Simulation summary

* ordered CdS₀.₅Te₀.₅ in P3m1, no. 156, (0001) biaxial strain, ε = +1%: LDA volume 29 Å³/atom
* alpha-Ti, (0001) biaxial strain, ε = -2.4%: GFN1-xTB (tight binding) volume 18 Å³/atom; vs expt.: unstrained Ti (P63/mmc): volume = 17.66 Å³/atom (diffraction)
* ordered Ga₀.₇₅Al₀.₂₅Sb₀.₂₅As₀.₇₅ in Cm, no. 8: GFN1-xTB (tight binding) volume 25 Å³/atom
* BiScO₃ in R3̄c, no. 167: PET-OMat-S (machine-learned potential) volume 13 Å³/atom; vs expt.: BiScO3 (C2): volume = 13.73 Å³/atom (diffraction)
* PbZnSe2 in R3m: GGA-PBEsol volume 29 Å³/atom
* Be₂PI in P3m1, no. 156: PBE+D3(BJ) volume 20 Å³/atom
* Zr₂Ag in Fmmm, no. 69: PET-OMAD-S (machine-learned potential) volume 21 Å³/atom; vs expt.: Zr2Ag (I4/mmm): volume = 21.08 Å³/atom (diffraction)
* ordered AlP₀.₇₅As₀.₂₅ in Pm, no. 6: GGA-PBEsol volume 21 Å³/atom
* Sr₂FeTaO₆ in P4/mmm, no. 123: r²SCAN volume 13 Å³/atom; vs expt.: Sr2FeTaO6 (P21/c): volume = 12.57 Å³/atom (diffraction)
* FeB₂ in P6/mmm, no. 191, uniaxial strain ∥ [0001]: -1.2%: GGA-PBEsol volume 7 Å³/atom; vs expt.: unstrained FeB2 (P6/mmm): volume = 8.12 Å³/atom (diffraction)
* HfTi₂TaO₈ in Pmmm, no. 47: SevenNet-l3i5 (machine-learned potential) volume 12 Å³/atom
* trigonal Se in P3₂21, no. 154: GGA-PBE volume 29 Å³/atom; vs expt.: volume = 27.26 Å³/atom (diffraction)
* CuGaOSe in P3m1, no. 156: PBE+U volume 17 Å³/atom
* NbW in Cmmm, at 9 GPa: GGA-PBEsol volume 16 Å³/atom
* ordered SnZr₀.₅Ti₀.₅O₃ in P4/mmm, no. 123, at a pressure of 8 GPa: GGA-PBEsol volume 13 Å³/atom
* InVNAs in P3m1, no. 156: PET-OMat-S (machine-learned potential) volume 18 Å³/atom
* IrSi in F4̄3m, no. 216, at a pressure of 12 GPa: SevenNet-0 (machine-learned potential) volume 18 Å³/atom; vs expt.: IrSi (Pnma) at ambient pressure: volume = 13.99 Å³/atom (diffraction)
* In₂Bi in P6/mmm, no. 191: GGA-PBEsol volume 29 Å³/atom
* LaIr5 in P6/mmm: r2SCAN+SOC volume 18 Å³/atom; vs expt.: volume = 17.63 Å³/atom (diffraction)
* ordered Al₀.₇₅Ga₀.₂₅P in Cm, no. 8, uniaxial strain ∥ [010]: +1.2%: PET-MAD-S 1.6 (machine-learned potential) volume 21 Å³/atom
* CoNiSi₄ in R3̄m, no. 166, (101̄0) biaxial strain, ε = +2%: PET-MAD-S 1.6 (machine-learned potential) volume 13 Å³/atom
* Sc3InN4 in C2/m, +0.8% biaxial strain in the (100) plane: SevenNet-l3i5+D3(BJ) (machine-learned potential) volume 12 Å³/atom
* Fe₂NiCu in Cm, no. 8: PET-OMat-S (machine-learned potential) volume 11 Å³/atom
* W₄MoCAs₄ in P3m1, no. 156: GGA-PBE volume 15 Å³/atom